Crystal	Space group	Functional	Remark	Result	lab value
triclinic O₆Si₂V	P1̄	r2SCAN+U	the magnetic order is undecided	largest atomic moment 0.77 μB; magnetisation 0.11 T; lead of parallel spins over the best other order 0.0 meV per magnetic atom	-
HfTaMn4	P-6m2	DFT (r2SCAN)	-	largest atomic moment 2.94 μB; magnetisation 0.00 T; size of the spin polarisation at Fermi level 0.00 %	-
orthorhombic GdNiSn₂	Pnma	DFT (r2SCAN)	the magnetic order is undecided	largest atomic moment 7.14 μB; magnetisation 0.32 T; size of the spin polarisation at Fermi level 3 %; lead of parallel spins over the best other order -10 meV per magnetic atom	-
triclinic Ga₂Ni₇O₁₀	P1̄	r2SCAN+U	-	largest atomic moment 1.68 μB; magnetisation 0.00 T; lead of parallel spins over the best other order -73.1 meV per magnetic atom	-
CuMn6O13	P-1	r2SCAN+U	-	largest atomic moment 2.70 μB; magnetisation 0.93 T; lead of parallel spins over the best other order 5 meV per magnetic atom	-
tetragonal CoGeSc	P4/nmm	DFT (r2SCAN)	-	largest atomic moment 0.98 μB; magnetisation 0.00 T; size of the spin polarisation at Fermi level 0.00 %; lead of parallel spins over the best other order -23 meV per magnetic atom	-
orthorhombic CaCu₂O₃	Pmmn	r2SCAN+U	-	largest atomic moment 0.60 μB; magnetisation 0.00 T; lead of parallel spins over the best other order -121 meV per magnetic atom	ordered moment = 0.2 μB (orthorhombic pseudo-ladder, single crystal, for Cu, neutron diffraction)
Zr2Mo3C5	Cmcm	DFT (r2SCAN)	-	largest atomic moment 0.61 μB; magnetisation 0.00 T; size of the spin polarisation at Fermi level 0.00 %; lead of parallel spins over the best other order -18 meV per magnetic atom	-
Nd2Sc2SnSiO	C2/m	DFT (r2SCAN)	4f moments left out	largest atomic moment 0.20 μB; magnetisation 0.12 T; size of the spin polarisation at Fermi level 6 %; lead of parallel spins over the best other order 6 meV per magnetic atom	-
tetragonal Au₃Co₂Nb₃	P4/mmm	DFT (r2SCAN)	-	largest atomic moment 1.60 μB; magnetisation 0.00 T; size of the spin polarisation at Fermi level 0.00 %; lead of parallel spins over the best other order -56 meV per magnetic atom	-
tetragonal Au₂BiLa₅	I4/mcm	r2SCAN+rVV10	-	largest atomic moment 0.11 μB; magnetisation 0.06 T; size of the spin polarisation at Fermi level 15 %; lead of parallel spins over the best other order 7 meV per magnetic atom	-
tetragonal Ni₆O₇Pb	P4/nmm	r2SCAN+U	-	largest atomic moment 1.66 μB; magnetisation 0.00 T; lead of parallel spins over the best other order -104 meV per magnetic atom	-
orthorhombic Sb₃Ti₂Zn	Fmm2	DFT (r2SCAN)	the magnetic order is undecided	largest atomic moment 0.40 μB; magnetisation 0.00 T; size of the spin polarisation at Fermi level 0.00 %; lead of parallel spins over the best other order -1 meV per magnetic atom	-
cubic K₂Ni₂O₃	I2₁3	r2SCAN+U	-	largest atomic moment 1.49 μB; magnetisation 0.00 T; lead of parallel spins over the best other order -61 meV per magnetic atom	-
monoclinic Ca₂MnO₆Ti	P2₁/c	DFT (r2SCAN)	-	largest atomic moment 2.43 μB; lead of parallel spins over the best other order -23 meV per magnetic atom	-
Mn2Fe2BSb2	I4/m	DFT (r2SCAN)	-	largest atomic moment 3.05 μB; magnetisation 1.21 T; size of the spin polarisation at Fermi level 22 %; lead of parallel spins over the best other order 27.6 meV per magnetic atom	-
monoclinic Mo₂Te₃	C2/m	r2SCAN+rVV10	the magnetic order is undecided	largest atomic moment 0.10 μB; magnetisation 0.01 T; size of the spin polarisation at Fermi level 14 %; lead of parallel spins over the best other order 1 meV per magnetic atom	-
monoclinic AsCo₃O₈	C2/m	r2SCAN+U	-	largest atomic moment 1.03 μB; magnetisation 0.00 T; lead of parallel spins over the best other order -6 meV per magnetic atom	-
VS	P63/mmc	DFT (r2SCAN)	-	largest atomic moment 2.22 μB; magnetisation 0.00 T; lead of parallel spins over the best other order -353 meV per magnetic atom	-
tetragonal CoMn₃Si₆	P4̄c2	DFT (r2SCAN)	-	largest atomic moment 1.05 μB; magnetisation 0.19 T; size of the spin polarisation at Fermi level 100 %; lead of parallel spins over the best other order 5 meV per magnetic atom	-
orthorhombic Fe₃La	Cmcm	DFT (r2SCAN)	-	largest atomic moment 2.79 μB; magnetisation 0.00 T; size of the spin polarisation at Fermi level 0.00 %; lead of parallel spins over the best other order -5 meV per magnetic atom	-
tetragonal B₆Mn₇Si₂	I4̄m2	DFT (r2SCAN)	-	largest atomic moment 2.29 μB; magnetisation 0.84 T; size of the spin polarisation at Fermi level 4 %; lead of parallel spins over the best other order -9 meV per magnetic atom	-
triclinic Ca₇F₄₈LiMg₁₆	P1	r2SCAN0	the magnetic order is undecided	largest atomic moment 0.49 μB; magnetisation 0.01 T	-
cubic O₈Pd₆Y	Fm3̄m	DFT (r2SCAN)	the magnetic order is undecided	largest atomic moment 0.07 μB; magnetisation 0.04 T; size of the spin polarisation at Fermi level 42 %; lead of parallel spins over the best other order 1 meV per magnetic atom	-
triclinic CrGeS₃SeTl	P1̄	DFT (r2SCAN)	-	largest atomic moment 2.67 μB; magnetisation 0.00 T; lead of parallel spins over the best other order -14 meV per magnetic atom	-
trigonal Ir₂O₆Y	P3̄1m	DFT (r2SCAN)	-	largest atomic moment 0.63 μB; magnetisation 0.00 T; lead of parallel spins over the best other order -9 meV per magnetic atom	-
cubic Al₂CoNi	Fm3̄m	DFT (r2SCAN)	-	largest atomic moment 1.07 μB; magnetisation 0.30 T; size of the spin polarisation at Fermi level 43 %; lead of parallel spins over the best other order 42 meV per magnetic atom	-
rhombohedral Ba₃C₆Ni₂	R3̄m	r2SCAN+rVV10	-	largest atomic moment 0.27 μB; magnetisation 0.00 T; size of the spin polarisation at Fermi level 0.00 %; lead of parallel spins over the best other order -17.4 meV per magnetic atom	-
tetragonal Al₁₃Ti₇	P4/mmm	DFT (r2SCAN)	-	largest atomic moment 0.77 μB; magnetisation 0.00 T; size of the spin polarisation at Fermi level 0.00 %; lead of parallel spins over the best other order -16 meV per magnetic atom	-
hexagonal AcAl₉Fe₂	P6/mmm	DFT (r2SCAN)	-	largest atomic moment 0.85 μB; magnetisation 0.00 T; size of the spin polarisation at Fermi level 0.00 %; lead of parallel spins over the best other order -13 meV per magnetic atom	-
CrTi4N5	C2/m	DFT (r2SCAN)	-	largest atomic moment 2.20 μB; magnetisation 0.00 T; size of the spin polarisation at Fermi level 0.00 %; lead of parallel spins over the best other order -41 meV per magnetic atom	-
tetragonal Au₂Hf	I4/mmm	DFT (r2SCAN)	the magnetic order is undecided	largest atomic moment 0.09 μB; magnetisation 0.04 T; size of the spin polarisation at Fermi level 27 %; lead of parallel spins over the best other order 4 meV per magnetic atom	-